Computed values

We ran DFT-PBEsol on Zr2BC2 [Fmmm, no. 69] and found that its density of states within about 0.4 eV of the Fermi level is 0.317 states/eV per atom.

When Mg6SeSTe4 [Cm] is calculated with LAK (remark: doubtful: it includes the strain energy of another functional's geometry), the energy of formation is -0.95 eV per atom.

We ran DFT-PBEsol on Ag substituting for Cd in CdB2HfO6 [R-3] (1 in 4) and found that its lattice constant a is 4.900 Å, its lattice constant c is 15.52 Å, its mean distance from the doped site to its 6 nearest neighbours is 2.330 Å and its change in volume per atom is -0.230 %.

When ilmenite-type MnNiO3 [R-3, no. 148] is calculated with DFT-PBE (remark: not the ground state), the volume is 9.7 Å³ per atom.

We ran DFT-PBEsol on Cr6CdGe [Pm-3, no. 200] and found that its density of states within about 0.4 eV of the Fermi level is 0.744 states/eV per atom.

When the Ga2AlNAs2 (010) surface [Imm2, no. 44] (film thickness 5.7 Å) is calculated with MACE-MPA-0 (machine-learned potential), the surface energy is 0.54 J/m².

When Nb2WCN2 [Amm2, no. 38] is calculated with PET-OMat-S (machine-learned potential), the volume is 11.0 Å³ per atom.

We ran DFT (LDA) on the zinc blende ZnS (110) surface [F-43m, no. 216] (film thickness 7.6 Å) and found that its ionization potential is 6.27 eV. In experiments on it, the ionisation energy is 7.5 eV ((110) face, photoemission).

We ran PBE+D3(BJ) on a sheet of CdI2-type SnSe2 (3-layer) and found that its mean distance to the nearest neighbour is 2.729 Å, its height between the outermost atoms is 15.23 Å and its mean spacing of the layers is 6.015 Å.

We ran DFT-r2SCAN on wurtzite InN [P63mc] (remark: doubtful: the gap is so narrow that the bands may be crossed or inverted) and found that its calculated band gap is 0.08 eV. In experiments on InN (P63mc), the band gap is 0.7 eV (approximate).

We ran DFT (LDA) on the orthorhombic ZnGeN2 (100) surface [Pna21, no. 33] (film thickness 10.9 Å) and found that its electron affinity is 4.49 eV.

We ran PBE+D3 on the In2AlAs2Sb (100) surface [Imm2, no. 44] (film thickness 4.4 Å) and found that its calculated band gap is 1.35 eV.

We ran DFT (LDA) on Tm2CdS4 thiospinel (remark: doubtful) and found that its density of states within about 0.4 eV of the Fermi level is 2.084 states/eV per atom and its spin polarisation near the Fermi level is -90.81 %.

We ran r2SCAN+D3(BJ) on Al7SnSe6S2 [P3m1, no. 156] (short dopant–dopant distance) and found that its calculated gap between filled and empty levels is 0.064 eV.

When Al3V3C4O4 [Pm] is calculated with DFT-PBEsol, the density of states within about 0.4 eV of the Fermi level is 0.329 states/eV per atom, the spin polarisation near the Fermi level is 55.42 % and the largest spin moment on one atom is 1.147 μB.

We ran DFT (LDA) on rock salt ScN [Fm-3m, no. 225] and found that its volume is 10.9 Å³ per atom. Experimentally, it has a volume of 10.94 Å³/atom (diffraction).

We ran DFT (LDA) on a neutral V_O center (next to 1 Ge) in Hf2GeSiO8 [I-4m2, no. 119] (36-atom supercell, referenced to the pure elements) (remark: doubtful: it includes the strain energy of another functional's geometry) and found that its defect formation energy is 4.10 eV.

We ran DFT-PBEsol on a B_Si center in Ge7Si [Amm2, no. 38] (1 out of 4) and found that its calculated gap between filled and empty levels is 0.000 eV.

When a neutral As_i center in In3P2As [Pmm2, no. 25] (24-atom supercell, referenced to the pure elements) is calculated with DFT-PBEsol (remark: doubtful), the defect formation energy is 2.72 eV.

When InGa3Se3S [P3m1, no. 156] is calculated with DFT-HSE06, the calculated widest gap near the Fermi level is 1.635 eV and the calculated gap between filled and empty levels is 1.635 eV.

When the HfTiRuCu (110) surface [P4mm, no. 99] (film thickness 4.4 Å) is calculated with DFT-PBE (remark: doubtful: it includes the strain energy of another functional's geometry), the surface energy is 1.93 J/m².

When the vacancy-ordered double perovskite Rb2PdCl6 (111) surface (film thickness 11.4 Å) is calculated with HSEsol, the calculated band gap is 2.52 eV.

When HfZr2N3 [P-3m1, no. 164] is calculated with DFT-PBE, the volume is 12.0 Å³ per atom.

When the baddeleyite TiO2 (001) surface (film thickness 9.9 Å) is calculated with DFT-PBEsol, the electron affinity is 4.93 eV. When TiO2 (phase not stated) is measured, the electron affinity is 3.9 eV.

We ran PBE+D2 on the PdNiGeSi (010) surface [Pmn21, no. 31] (film thickness 17.1 Å) (remark: doubtful: it includes the strain energy of another functional's geometry) and found that its surface energy is 1.86 J/m².

When a sheet of SnPtSe4 [C2/m, no. 12] (2-layer) is calculated with PBE+D3(BJ), the electron affinity is 4.77 eV.

When the MoNi4 (110) surface [I4/m, no. 87] (film thickness 4.1 Å) is calculated with DFT (LDA), the work function is 4.61 eV.

When SrCu2O2 [I41/amd, no. 141] is calculated with SevenNet-0 (machine-learned potential), the energy of formation is -1.40 eV per atom.

When the Ni (001) surface [Fm-3m, no. 225] (film thickness 3.5 Å) is calculated with SevenNet-0 (machine-learned potential), the surface energy is 2.14 J/m². Experiment gives Ni (Fm-3m) a mean surface energy of 2.3 J/m².

We ran DFT-HSE06 on SnSi2Ge3 [Cm, no. 8] and found that its calculated smallest direct gap is 1.345 eV.

When the TiIrO4 (010) surface [Cmmm, no. 65] (film thickness 9.7 Å) is calculated with MACE-MPA-0 (machine-learned potential), the surface energy is 0.60 J/m².

When the PtCdAl2 (10-10) surface [P-3m1, no. 164] (film thickness 14.2 Å) is calculated with DFT-PBEsol, the surface energy is 0.98 J/m².